Simulation summary

r2SCAN predicts that Mg4IrAg2 in R-3m has a bulk modulus of 71 GPa. r²SCAN+rVV10 predicts that triclinic ZnInGaTe2Se2 in P1, #1 has a bulk modulus of 37 GPa. r2SCAN gives rhombohedral Y5Sc3Se8 in R-3m, #166 a bulk modulus of 85 GPa. r2SCAN gives pyrochlore Gd2Sn2O7 a bulk modulus of 184 GPa. In experiments on it, the bulk modulus is 193 GPa (polycrystal, ultrasonic resonance). r2SCAN gives monoclinic CaLa6Mg2 in C2/m, #12 a bulk modulus of 26 GPa. r2SCAN gives hexagonal Sc3Ru3SiAs2 in P-62m, #189 a bulk modulus of 168 GPa. r2SCAN gives Sc3GaN in Cmcm a bulk modulus of 108 GPa. r2SCAN gives cubic Yb6Cu23 in Fm-3m, #225 a bulk modulus of 96 GPa. r2SCAN predicts that tetragonal Ti2Pd2AlSb in I-42d, #122 has a bulk modulus of 131 GPa. r2SCAN predicts that Y2ScSnC in P4/mmm has a bulk modulus of 92 GPa. r2SCAN gives orthorhombic Ti3Ir2Zn2 in Cmmm, #65 a bulk modulus of 170 GPa. r²SCAN+U predicts that rhombohedral Nb3Mo(PO4)6 in R3, #146 has a bulk modulus of 62 GPa. r2SCAN gives NdAsO4 in P21/c a bulk modulus of 115 GPa. r2SCAN predicts that La(CN2)F in P21/m has a bulk modulus of 92 GPa. r2SCAN predicts that tetragonal MnRu4Ga3 in I4/mmm, #139 has a bulk modulus of 225 GPa. r2SCAN gives cubic Ag7Zn in Fm-3m, #225 a bulk modulus of 104 GPa. r2SCAN predicts that hexagonal Sc3Ru3As2P in P-62m, #189 has a bulk modulus of 171 GPa. r2SCAN predicts that orthorhombic Sc3MoC3 in Cmcm, #63 has a bulk modulus of 134 GPa. r2SCAN gives rhombohedral AuSiP in R3m, #160 a bulk modulus of 88 GPa. r2SCAN gives orthorhombic La4CuSn8 in Pmm2, #25 a bulk modulus of 57 GPa. r2SCAN gives rhombohedral Co2Sn3Te3 in R-3, #148 a bulk modulus of 80 GPa. r2SCAN gives cubic Yb2RuH6 in Fm-3m, #225 a bulk modulus of 70 GPa. r2SCAN predicts that rhombohedral Y3In4 in R-3, #148 has a bulk modulus of 61 GPa. r2SCAN predicts that tetragonal La2Rh4Sn3Bi in P-4m2, #115 has a bulk modulus of 115 GPa.